DFT results

Sb3ScSe2S2Te2 (Cm)
functional: LDA
remark: doubtful
hole mass (harmonic mean over directions): 1.038 m_e

2H-MoTe2 (P63/mmc), -1% uniaxial strain along [1-100]
functional: rVV10
remark: without LO-TO splitting
top optical phonon: 274 cm-1
experiment: unstrained MoTe2 (P63/mmc): highest zone-centre phonon = 290 cm⁻¹ (micro-Raman)

Ga2ZnSe4 (P-42m, tetragonal)
functional: r2SCAN
volume: 24.0 Å³/atom

Al3Fe2Ca (P4/mmm, tetragonal), under +3.38% shear between [110] and [001]
functional: r2SCAN
density of states within about 0.2 eV of the Fermi level: 0.498 states/eV per atom
spin polarisation near the Fermi level: -31.10 %
largest spin moment on one atom: 2.429 μB
energy relative to the unstrained cell: 3.231 meV/atom
shear stress: 2.028 GPa

Al4Pd3Fe (P4/mmm, tetragonal)
functional: PBEsol
remark: without LO-TO splitting
top optical phonon: 391 cm-1

Y4CS2 (Cmmm, orthorhombic)
functional: SevenNet-l3i5 (machine-learned potential)
remark: without LO-TO splitting
top optical phonon: 421 cm-1

Y4O4IBr3 (Cm)
functional: rVV10
volume: 22.0 Å³/atom

Al5PtWTi (Pmm2, orthorhombic)
functional: r2SCAN
electron-phonon coupling constant λ: 0.610
electrons' mean free path at 300 K: 3.962 nm

high-pressure hexagonal Li2CO3
functional: HSE06+BSE
binding energy of the lowest direct exciton: 2.784 eV
refractive index at 589 nm with excitons: 1.723
experiment: Li2CO3 (monoclinic, C2/c): refractive index = 1.43 (at 589 nm, lower of two listed values)

Ni2LaMgP2 (P-3m1, trigonal), biaxial ε∥ = -1.5%, (11-20) plane
functional: MS0
density of states within about 0.2 eV of the Fermi level: 0.415 states/eV per atom
energy relative to the unstrained cell: 5.666 meV/atom
mean in-plane stress, positive in tension: -3.869 GPa

Ti2Si (I4/mcm)
functional: PET-MAD-S 1.6 (machine-learned potential)
volume: 15.6 Å³/atom

V (Pm-3n)
functional: r2SCAN
lattice constant a: 4.763 Å
density: 6.263 g/cm³
mean distance to the nearest neighbour: 2.452 Å
experiment: V (cubic, Im-3m): density = 6 g/cm³